DFT results

crystal; symmetry; theory; result; observed
tetragonal hafnium dioxide; P4_2/nmc, tetragonal; r²SCAN; "shear modulus (Hill average) 64.39 GPa; Young's modulus (Hill average) 174.7 GPa; energy relative to the Pca21 structure 27.37 meV/atom; Poisson's ratio (Hill average) 0.357"; "HfO2 (P21/c): shear modulus 109.2 GPa (powder, sonic resonance at room temperature); HfO2 (phase not stated): Young's modulus 220 GPa, Poisson's ratio 0.2"
cubic sodium magnesium fluoride; -; r2SCAN+rVV10; energy relative to the Pnma structure 54.48 meV/atom; -